DFT results

According to hybrid DFT (HSE06), Ba2Li2KF7 in I4/mmm, tetragonal has a calculated lowest direct bandgap of 8.16 eV.
At the hybrid DFT (HSE06) level, AgAsO3 in Fd-3m, cubic shows a calculated lowest direct bandgap of 1.20 eV and a calculated E_g^SOC of 1.07 eV.
At the r2SCANh level, Ru2Ag2O7 in Fd-3m, cubic shows a calculated lowest direct bandgap of 0.38 eV, a density of 6.90 g/cm³ and a decomposition energy ΔE_d (compound minus competing phases) of 33 meV per atom.
According to r2SCANh, LiMg5Nb5O21S in P1, triclinic has a calculated lowest direct bandgap of 5.01 eV, a density of 3.83 g/cm³ and a decomposition energy ΔE_d (compound minus competing phases) of 95 meV per atom.
At the hybrid DFT (HSE06) level, HgCd2ZnO4 in Pmn21 shows a calculated lowest direct bandgap of 0.75 eV and a calculated E_g^SOC of 0.72 eV.
Measurements on NaNbO3 (Pbcm) find a smallest direct gap of 4.45 eV (295 K, spectroscopic ellipsometry). At the DFT-PBEsol level, ilmenite-type NaNbO3 in R-3 shows a calculated lowest direct bandgap of 4.14 eV.
According to HSE06+D3, Al2GaTe3 in C2/m, monoclinic has a calculated lowest direct bandgap of 1.64 eV and a density of 4.79 g/cm³.
At the DFT (r2SCAN) level, FeAgSe2 in Pna2_1, orthorhombic shows a calculated lowest direct bandgap of 0.80 eV.
According to hybrid DFT (HSE06), Fe2MnMg2H10 in P1, triclinic has a calculated lowest direct bandgap of 3.30 eV.
At the hybrid DFT (HSE06) level, Fe5Mn3VMg6H30 in P1, triclinic shows a calculated lowest direct bandgap of 2.49 eV.
At the hybrid DFT (HSE06) level, HgIn2Ge2Si3As4 in Cc shows a calculated lowest direct bandgap of 0.88 eV.
According to hybrid DFT (HSE06), BeCa2N2 in Ibam, orthorhombic has a calculated lowest direct bandgap of 2.77 eV.
At the hybrid DFT (HSE06) level, GdLiSi2N4 in Pca2_1, orthorhombic shows a calculated lowest direct bandgap of 4.38 eV.
At the hybrid DFT (HSE06) level, AlSiTe in R-3m shows a calculated lowest direct bandgap of 1.93 eV and a calculated E_g^SOC of 1.45 eV.
According to hybrid DFT (HSE06), Be4TeO7 in P6_3mc, hexagonal has a calculated lowest direct bandgap of 4.65 eV and a calculated E_g^SOC of 4.66 eV.
At the r2SCAN+U level, Mn3Mg10O16 in C2/m, monoclinic shows a calculated lowest direct bandgap of 2.76 eV.
At the hybrid DFT (HSE06) level, VAl3O6 in Pna2_1, orthorhombic shows a calculated lowest direct bandgap of 3.38 eV.
Experiment gives SnNiHf (F-43m) a band gap of 0.49 eV (roughly, above 200 K, from the activation of conduction, on a single crystal) and a density of 10.5 g/cm³ (AgAsMg type, powder, X-ray density). At the r2SCANh level, half-Heusler SnNiHf shows a calculated lowest direct bandgap of 1.78 eV, a calculated E_g^SOC of 0.70 eV, a density of 10.60 g/cm³ and a decomposition energy ΔE_d (compound minus competing phases) of -223 meV per atom.
In experiments on ZnSc2Se4 (Fd-3m), the band gap is 1.35 eV (powder, diffuse reflectance) and the band gap is 1.33 eV (powder, band-to-band photoluminescence peak). At the hybrid DFT (HSE06) level, ZnSc2Se4 in Fd-3m shows a calculated lowest direct bandgap of 1.01 eV and a calculated E_g^SOC of 0.85 eV.
According to hybrid DFT (HSE06), SnAg2Cl4 in Fmm2, orthorhombic has a calculated lowest direct bandgap of 3.00 eV.
According to hybrid DFT (HSE06), Rb2Li3CuSeS2 in C2/m has a calculated lowest direct bandgap of 2.29 eV and a calculated E_g^SOC of 2.26 eV.
According to hybrid DFT (HSE06), Ta3O6N in Pa-3 has a calculated lowest direct bandgap of 4.11 eV, a calculated E_g^SOC of 3.99 eV, a density of 5.79 g/cm³ and a decomposition energy ΔE_d (compound minus competing phases) of 94 meV per atom.
In the lab, Cu2S (monoclinic low chalcocite, P21/c) shows a smallest direct gap of 1.47 eV (nanostructure, film, UV-visible reflectance). At the hybrid DFT (HSE06) level, Cu2S in P43212 shows a calculated lowest direct bandgap of 1.90 eV.
According to hybrid DFT (HSE06), CsRb5Mg5Br2Cl14 in I4mm has a calculated lowest direct bandgap of 5.75 eV.